[r²SCAN+rVV10] intermetallic PtNiZn3 in C2/c, #15 (remark: doubtful: it includes the strain energy of another functional's geometry): E_f = -0.4 eV per atom
[r2SCAN] LaNiAs2 (lanthanum nickel arsenide) in P4/nmm, #129, (100) surface, film thickness 4.0 Å: average nearest-neighbor distance = 2.470 Å, vertical distance between the film's topmost and bottommost nuclei = 3.236 Å, minimum interatomic distance = 2.290 Å
[HSE06] Ba4SnP (barium tin phosphide) in P4/mmm, #123, neutral vacant Sn site, 24-atom cell, chemical potentials of the pure elements (remark: doubtful: it includes the strain energy of another functional's geometry): defect formation enthalpy ΔHf = 2.8 eV
[r2SCAN] ilmenite-type MgGeO3 in R-3, As substituting for Ge, 1 in 8: calculated maximum gap around the Fermi energy = 2.922 eV, calculated highest occupied to lowest unoccupied eigenvalue gap = 0.465 eV; vs measured: undoped MgGeO3 (Pbca): optical gap = 5.68 eV (polycrystal, 295 K, diffuse reflectance)
[r2SCAN] Zr4CO in Pnc2, neutral Zr vacancy (next to 1 C and 2 O), 24-atom cell: mean outward relaxation of the nearest neighbours around the defect = 0.086 Å, largest host-atom relaxation distance = 0.148 Å
[HSE06+D3(BJ)] ordered MoVS3.5Se0.5 in P3m1, #156, neutral vacant Mo site (site 2 of 2), supercell size: 36 atoms: N(E) within ~0.4 eV of EF = 0.047 states/eV per atom, spin polarization near EF = 20.95 %, total magnetization of the cell = 6 μ_B, largest on-site spin moment = 1.097 μ_B
[r²SCAN+SOC] CaCuO2 (calcium copper oxide) in P4/mmm, #123, Mo substitutional on Cu, 1/8 substitution: N(E) within ~0.4 eV of EF = 0.248 states/eV per atom
[AK13] As4Cd2Ge in Pnma, #62 (remark: doubtful: the k-points may have missed a band edge, or a crossing of bands): calculated maximum gap around the Fermi energy = 0.765 eV, calculated highest occupied to lowest unoccupied eigenvalue gap = 0.765 eV
[r2SCAN] intermetallic Mg3Ir2Cu in C2/m, #12, Ag substitutional on Ir, 1/8 substitution: N(E) within ~0.4 eV of EF = 0.276 states/eV per atom
[MACE-MPA-0 (machine-learned potential)] BeCl6GeNa2 in R3, #146: E_f = -1.5 eV per atom
[HSE06] Ag4In in I4/m: incompressibility = 83 GPa
[r2SCAN] Lu2O3 (lutetium oxide) in R-3c, #167: E_f = -3.8 eV per atom; vs measured: Lu2O3 (Ia-3): formation enthalpy = -1878 kJ/mol (powder, 298 K, combustion calorimetry)